First-principles data

DFT-PBE gives GeSi2O6 in C2 (remark: without LO-TO splitting) a highest Γ-point phonon frequency of 1092 cm-1.

DFT (LDA) predicts that FeSe in F-43m (remark: not the ground state; doubtful: it includes the strain energy of another functional's geometry) has an energy relative to the P63/mmc phase of 136.3 meV/atom.

PET-OMAD-S (machine-learned potential) gives zirconium nitride (ZrN) in P63/mmc, No. 194 ((0001) biaxial strain, ε = -3%) an atomic volume of 11.3 Å³/atom. Measurements on unstrained ZrN (Fm-3m) find a volume of 11.99 Å³/atom (diffraction).

HSE06@PBE predicts that HfO2 in C2/m (+0.8% biaxial strain in the (100) plane) has a computed band gap Eg of 6.71 eV. In the lab, unstrained HfO2 (phase not stated) shows a band gap of 6.07 eV.

HSE06@PBE predicts that SnCdMgGeO6 in R3, No. 146 has a computed minimum vertical band gap of 3.234 eV.

optB88-vdW gives Pt4S3Se5 in P3m1 a density of states within about 0.4 eV of the Fermi energy of 0.179 states/eV per atom, a shear modulus (VRH average) of 30.38 GPa, an E_VRH of 74.99 GPa, an elastic stiffness constant C11 of 170.6 GPa, an elastic stiffness constant C12 of 52.85 GPa and an elastic stiffness constant C13 of 28.52 GPa.

DFT-PBEsol gives SnSi3 in Fmm2 (-0.75% biaxial strain in the (010) plane) a d_max from Sn to its first coordination shell of 2.612 Å and a lattice strain Δd/d0 of the (010) planes of 0.675 %.

DFT-r2SCAN predicts that Ga6P5As in P3m1, No. 156 ([0001], [1-100] shear strain component = +2.25%) has a static dielectric constant of 11.4.

DFT-PBE predicts that face-centered cubic Pd (at p = 10 GPa) has a length of lattice vector a of 3.874 Å, a calculated density of 12.16 g/cm^3, a mean nearest-neighbor separation of 2.739 Å, a shortest Pd–X distance (X in the first shell) of 2.739 Å, a d_max from Pd to its first coordination shell of 2.739 Å and a relative volume variation of -5.003 %. In experiments on Pd (Fm-3m) at ambient pressure, the density is 12 g/cm³ (near STP). In experiments on Pd (fcc, Fm-3m) at ambient pressure, a = 3.882 Å (293 K).

MACE-MPA-0 (machine-learned potential) predicts that Pt2CuAl2 in P3m1 (remark: without LO-TO splitting) has a highest Γ-point phonon frequency of 327 cm-1.

PET-OMat-S (machine-learned potential) gives B2 GaNi a formation energy of -0.35 eV atom⁻¹. When it is measured, the formation enthalpy is -91 kJ/mol, or -0.47 eV/atom (B2).

DFT-PBE predicts that sodium manganese zinc antimonide (Na2MnZnSb2) in P-4m2, No. 115 has a length of lattice vector a of 4.418 Å, a cell length c of 7.533 Å, a calculated density of 4.629 g/cm^3, a mean nearest-neighbor separation of 2.932 Å, a shortest Sb–X distance (X in the first shell) of 2.769 Å and a d_max from Sb to its first coordination shell of 2.769 Å.

DFT (LDA) gives delafossite ScCuO2 in R-3m, No. 166 a computed minimum vertical band gap of 2.217 eV. Experiment gives ScCuO2 (R-3m) an optical gap of 3.88 eV (3-layer polytype, powder, UV-vis absorption spectra).

DFT-PBEsol gives barium tin titanium oxide (Ba2SnTiO6) in Amm2, No. 38 (remark: doubtful) a reciprocal of the direction-averaged inverse hole effective mass of 1.111 m0.

DFT-r2SCAN gives ordered In0.75Al0.25Sb in Cm, No. 8 (+3% biaxial (010) strain at constant perpendicular cell length) a mean nearest-neighbor separation of 2.813 Å, a shortest Sb–X distance (X in the first shell) of 2.749 Å and a d_max from Sb to its first coordination shell of 2.932 Å.

DFT-PBEsol gives cesium magnesium chloride (Cs3MgCl5) in I4/mcm, No. 140 an atomic volume of 34.0 Å³/atom.

LAK gives Hg2BiCl in R3m a computed band gap Eg of 0.00 eV.

PET-OMat-S (machine-learned potential) gives TaNbC in P21/m an atomic volume of 14.1 Å³/atom.

DFT-PBEsol gives the Nb-Mo-W-Fe compound Nb2MoWFe8 in P3m1, No. 156 (in the Hf2MoWFe8 lattice) (remark: doubtful) a density of states within about 0.4 eV of the Fermi energy of 1.234 states/eV per atom, a degree of spin polarisation around EF of 6.77 % and a maximum local spin moment of 1.317 Bohr magnetons.

DFT-PBEsol gives SnCO4 in P321 a reciprocal of the direction-averaged inverse hole effective mass of 0.525 m0.

SevenNet-l3i5+D3(BJ) (machine-learned potential) gives potassium scandium zirconium oxide (KScZr2O6) in Amm2, No. 38 a formation energy of -3.04 eV atom⁻¹.

HSE06@PBE gives lead zirconium oxide (PbZrO3) in Amm2, No. 38 (ε_[010] = +0.75%, uniaxial) a computed minimum vertical band gap of 3.948 eV.

DFT-PBEsol predicts that Al2In2PSb3 in R3m, No. 160 has a density of states within about 0.2 eV of the Fermi energy of 0.048 states/eV per atom.

DFT (LDA) gives ordered SnSe1.25S0.75 in Cm, No. 8 ([001] axis strained by +4.5%, remaining dimensions unchanged) a computed minimum vertical band gap of 0.758 eV.